formula & space group & case & functional & remark & result & experiment \\
\hline
CuAg3Cl4 & P-43m & - & PET-OMat-S (machine-learned potential) & without LO-TO splitting & highest Γ-point phonon frequency 218 cm^-1 & - \\
ordered Si$_{0.5}$Ge$_{0.5}$ & Pmma & - & r2SCAN+rVV10 & - & V/N 21.3 Å³ per atom & - \\
MnAs$_{2}$O$_{6}$ & P$\bar{3}$1m & - & PBE & - & lattice constant a 4.885 Å; length of lattice vector c 4.737 Å; ρ 5.102 g/cc; average nearest-neighbor distance ⟨d$_{NN}$⟩ 1.908 Å & a = 4.796, c = 4.692 Å (neutron powder diffraction) \\
WTaTe4 & P-6m2 & - & rev-vdW-DF2 & - & bulk elastic modulus 39 GPa & - \\
ZrSeTe & P3m1 & fixed PtSeTe cell & vdW-DF-C09 & - & average v$_{F}$ 4.103 10⁵ m/s & - \\
GeSi5 & P3m1 & - & HSE06@PBE & - & theoretical smallest direct gap 1.996 eV & - \\
elemental tin (Sn) & R$\bar{3}$ & - & PBEsol & - & density of states within about 0.2 eV of the Fermi energy 0.215 states/eV per atom; energy relative to the P63/mmc phase 28.63 meV atom⁻¹ & - \\
molybdenum tungsten sulfide (MoW$_{2}$S$_{9}$) & Cmmm & pressurized to 1 GPa & PBEsol & - & density of states within about 0.4 eV of the Fermi energy 0.584 states/eV per atom & - \\